DFT results

Al1 O4 Ta1 (I-4m2), (001) biaxial strain, ε_∥ = -3%, ε_⊥ = 0 by PBE -> mean distance to the nearest neighbour 1.909 Å, shortest distance from O to its first shell of neighbours 1.900 Å, longest distance from O to its first shell of neighbours 2.016 Å
Ga1 In1 S2, isolated sheet by LAK -> calculated band gap 2.94 eV
Ag1 As1 I1 P1 (Pmm2) by PBEsol -> formation energy 0.23 eV/atom
A-type Lu2O3, [0001] axis strained uniaxially by +0.8% by PET-MAD-S 1.6 (machine-learned potential) -> volume 12.7 Å³/atom; vs lab value: unstrained Lu2O3 (I213): volume 14.02 Å³/atom (diffraction)
Lu1 O8 Si2 Ta1 (I-4m2) by PBEsol -> lowest optical phonon at the zone centre (negative if imaginary) 121.5 cm⁻¹
Hf1 Pt1 Se4 (C2/m) by r²SCAN (remark: doubtful) -> density of states within about 0.2 eV of the Fermi level 0.066 states/eV per atom
C2 Ca3 Hf3 Si2 (P-4m2) by WC -> calculated band gap 0.00 eV
Sn2Si (P3m1) by MACE-MPA-0 (machine-learned potential) -> volume 30.2 Å³/atom
Ge3 In4 O14 Si1 (R-3m), [1-100] axis strained uniaxially by -1% by PBE -> lattice constant a 6.910 Å, lattice constant c 16.85 Å, density 6.597 g/cm³, mean distance to the nearest neighbour 1.934 Å, shortest distance from Ge to its first shell of neighbours 1.899 Å, longest distance from Ge to its first shell of neighbours 1.929 Å
Pb2ZrTiO6 (Imm2), +0.75% shear strain between [001] and [010] by PBE -> hole mass (harmonic mean over directions) 0.526 m_e
Ge1 N2 Zn1 (R3m) by PBEsol (remark: without LO-TO splitting) -> highest zone-center phonon frequency 765 cm-1; vs lab value: Ge1 N2 Zn1 (Pna21): highest zone-centre phonon 785.9 cm⁻¹ (single crystal, polarized micro-Raman)
Se2 Sn1 Te2 Zr1 (P2/m) by PBE+D3(BJ) -> density of states within about 0.2 eV of the Fermi level 0.373 states/eV per atom
B6 La1 (Pm-3m), at 4 gigapascals by MACE-MPA-0 (machine-learned potential) -> lowest optical phonon at the zone centre (negative if imaginary) 171.7 cm⁻¹
Si4 Ti1 Zr1 (F222), [001] axis strained uniaxially by +2% by PBEsol -> lattice constant a 4.900 Å, lattice constant b 8.409 Å, lattice constant c 8.900 Å, density 4.554 g/cm³, mean distance to the nearest neighbour 2.620 Å, shortest distance from Ti to its first shell of neighbours 2.649 Å
Pb2Ga2Te5 (P-3m1), -3% biaxial strain in the (11-20) plane by MS2 -> calculated band gap 0.00 eV
In2 N4 Sc1 Y1 (P3m1), +3% isotropic strain within the (11-20) plane by PBEsol -> calculated smallest direct gap 0.687 eV
rocksalt GeS (Fm-3m) by r²SCAN -> longitudinal speed of sound in a polycrystal 5.627 km/s, transverse speed of sound in a polycrystal 3.469 km/s, elastic Debye temperature 423.4 K
Hf1 O8 Ti1 Zr2 (C222) by PBE -> mean electron effective mass 0.87 m_e
Au1 Cu1 Hg2 Si2 (F222), at 10 gigapascals by PBEsol -> volume 16.3 Å³/atom
Mo2 Nb1 O8 Ti1 (Cmm2), cell parameters taken from TiV2NbO8 by LAK -> density of states within about 0.4 eV of the Fermi level 0.304 states/eV per atom
CuRu2P2I2 (F-43m) by MACE-MPA-0 (machine-learned potential) -> bulk modulus 56 GPa
ferroelectric LiTaO3 (R3c), +1.2% isotropic strain within the (0001) plane by PBE (remark: doubtful) -> hole mass (harmonic mean over directions) 2.132 m_e
Fe3CoB4 (Pm), -3.6% uniaxial strain along [010] by PW91 -> net magnetic moment 0.45 μB/atom
Ge1 Li2 O6 Te1 (R3), -1% isotropic strain within the (0001) plane by PET-OMat-S (machine-learned potential) -> energy relative to the unstrained cell 1.747 meV/atom, mean in-plane stress, positive in tension -2.918 GPa
Bi3 Sb1 Te6, isolated sheet, biaxially strained in plane by +3% by PBEsol (remark: doubtful) -> hole mass (harmonic mean over directions) 0.486 m_e
rutile SnO2 (P42/mnm), -1.5% uniaxial strain along [100] by rigid-ion Morse (force field) -> volume 11.9 Å³/atom; vs lab value: unstrained SnO2 (P42/mnm): volume 11.92 Å³/atom (diffraction)
S5 Se3 Sn4 (Cm), Cm ordered phase, 50% dissimilar pairs by PBE+D3(BJ) -> formation energy -0.46 eV/atom
Fe3 Nd2 Ru3 Si4 (P2/m) by PBEsol -> volume 14.9 Å³/atom
Pt1 S2 Se2 Ti1 (P2/m), cell parameters taken from SnPtS2Se2 by PBE+D3(BJ) -> shear modulus (Hill average) 17.59 GPa, Young's modulus (Hill average) 42.59 GPa
cubic SrTiO3, at 6 gigapascals by PBE0 -> calculated band gap 4.09 eV; vs lab value: SrTiO3 (perovskite, Pm-3m) at ambient pressure: band gap 3.3 eV
Ir1 Pd1 Si2 (Pmn2_1), (001) biaxial strain, ε_∥ = +3%, ε_⊥ = 0 by PBE -> density of states within about 0.2 eV of the Fermi level 0.198 states/eV per atom, energy relative to the unstrained cell 32.42 meV/atom, mean in-plane stress, positive in tension 10.96 GPa
hexagonal Pd2Ge by PBE -> density of states within about 0.2 eV of the Fermi level 0.239 states/eV per atom